Simulation summary

Within PET-MAD-S 1.6+D3(BJ) (machine-learned potential), InScY2N4 (space group R3m) (remark: without LO-TO splitting) is found to have a top zone-centre optical mode of 620 cm^-1. GeSn2N4 (space group P21/m) (+5.4% shear, axes [100] and [010]) was studied in MACE-MPA-0 (machine-learned potential) (remark: without LO-TO splitting), where its top zone-centre optical mode equals 745 cm^-1. Within Stillinger-Weber (force field), ordered Cd0.5Zn0.5Se (space group R3m) (biaxially strained by +3% in the (0001) plane) (remark: without LO-TO splitting) is found to have a top zone-centre optical mode of 306 cm^-1. GaIn2P3 (space group I-4m2) (biaxially strained by -2% in the (001) plane) was studied in GGA-PBEsol (remark: without LO-TO splitting), where its top zone-centre optical mode equals 353 cm^-1. An ultrathin sheet of ordered Cd0.5Zn0.5Cl2 was studied in GGA-PBE (remark: without LO-TO splitting), where its top zone-centre optical mode equals 246 cm^-1. Within PET-MAD-S 1.6 (machine-learned potential), InB3Sb4 (space group P-43m) (remark: without LO-TO splitting) is found to have a top zone-centre optical mode of 536 cm^-1. Within GGA-PBEsol, Zr2AsN2 (space group I4/mmm) (under 2 GPa) (remark: without LO-TO splitting) is found to have a top zone-centre optical mode of 721 cm^-1. AgNiCu2Al4 (space group Pmmm) was studied in PET-OMat-S (machine-learned potential) (remark: without LO-TO splitting), where its top zone-centre optical mode equals 347 cm^-1. FeTeSe (space group Pmn21) (+1.5% [010] uniaxial strain) was studied in GGA-PBEsol (remark: without LO-TO splitting), where its top zone-centre optical mode equals 291 cm^-1. Within SevenNet-0 (machine-learned potential), InCuAgNi (space group Pmmm) (remark: without LO-TO splitting) is found to have a top zone-centre optical mode of 196 cm^-1. WMoB4 (space group R-3m) was studied in PET-OMAD-S (machine-learned potential) (remark: without LO-TO splitting), where its top zone-centre optical mode equals 912 cm^-1. Within CHGNet 0.3.0 (machine-learned potential), Hf2BaSrO6 (space group P4/mmm) (biaxially strained by -0.8% in the (110) plane) (remark: without LO-TO splitting) is found to have a top zone-centre optical mode of 702 cm^-1. Within MEAM (force field), Al3Co (space group Pm-3m) (uniaxial [111] strain of +3%, laterally clamped) (remark: without LO-TO splitting) is found to have a top zone-centre optical mode of 394 cm^-1. Within PET-OMat-S (machine-learned potential), AlInAsP (space group Pmn21) (remark: without LO-TO splitting) is found to have a top zone-centre optical mode of 406 cm^-1. Within PET-OMAD-S (machine-learned potential), ordered TiGa0.25Al0.75 (space group Cmmm) (remark: without LO-TO splitting) is found to have a top zone-centre optical mode of 329 cm^-1. Within GGA-PBE, La2O2Te (space group I4/mmm) (+2% biaxial strain in the (001) plane, other dimensions held) (remark: without LO-TO splitting) is found to have a top zone-centre optical mode of 380 cm^-1. gamma-MgH2 (space group Pbcn) (+2% biaxial strain in the (001) plane) was studied in GGA-PBE (remark: without LO-TO splitting), where its top zone-centre optical mode equals 1415 cm^-1. Within r²SCAN, D022 niobium trialuminide (remark: without LO-TO splitting) is found to have a top zone-centre optical mode of 367 cm^-1. Within Tersoff (force field), hexagonal-diamond Ge (space group P63/mmc) (-2.4% biaxial strain in the (10-10) plane, other dimensions held) (remark: without LO-TO splitting) is found to have a top zone-centre optical mode of 355 cm^-1. As measured, unstrained Ge (4-layer polytype, P63/mmc) has a highest zone-centre phonon of 299 cm⁻¹ (powder, Raman). PtSnS4 (space group C2/m) was studied in optB88-vdW (remark: without LO-TO splitting), where its top zone-centre optical mode equals 326 cm^-1. Within SevenNet-0 (machine-learned potential), Al2YLuO6 (space group P-3m1) (remark: without LO-TO splitting) is found to have a top zone-centre optical mode of 820 cm^-1. Cu2HfSc (space group P4/mmm) was studied in MACE-MPA-0 (machine-learned potential) (remark: without LO-TO splitting), where its top zone-centre optical mode equals 163 cm^-1. Within PET-OMat-S (machine-learned potential), AlScIn2N4 (space group Pm) (remark: without LO-TO splitting) is found to have a top zone-centre optical mode of 631 cm^-1. Within GGA-PBEsol, a sheet of GaSBr (remark: without LO-TO splitting) is found to have a top zone-centre optical mode of 345 cm^-1. Within GGA-PBEsol, HfZrGe2O8 (space group I-4m2) (-3% biaxial strain in the (001) plane) (remark: without LO-TO splitting) is found to have a top zone-centre optical mode of 944 cm^-1. Within GGA-PBEsol, alpha-titanium (+1.8% shear, axes [0001] and [1-100]) (remark: doubtful: differences from other cells or methods may come from unequal k-meshes, smearings or other settings; without LO-TO splitting) is found to have a top zone-centre optical mode of 194 cm^-1. Sr2SbF (space group P4/mmm) was studied in SevenNet-0 (machine-learned potential) (remark: without LO-TO splitting), where its top zone-centre optical mode equals 141 cm^-1. Y2Sc3AlN6 (space group Cm) was studied in PET-OMAD-S (machine-learned potential) (remark: without LO-TO splitting), where its top zone-centre optical mode equals 691 cm^-1. HfWSi (space group F-43m) was studied in MACE-MPA-0 (machine-learned potential) (remark: without LO-TO splitting), where its top zone-centre optical mode equals 238 cm^-1. Within MACE-MPA-0 (machine-learned potential), CuCoLa2Sb4 (space group P-4m2) (remark: without LO-TO splitting) is found to have a top zone-centre optical mode of 166 cm^-1. Hg2AgF3 (space group P-3m1) was studied in SevenNet-0 (machine-learned potential) (remark: without LO-TO splitting), where its top zone-centre optical mode equals 281 cm^-1. Within MACE-MPA-0 (machine-learned potential), Al6Ta2Nb (space group C222) (remark: without LO-TO splitting) is found to have a top zone-centre optical mode of 337 cm^-1.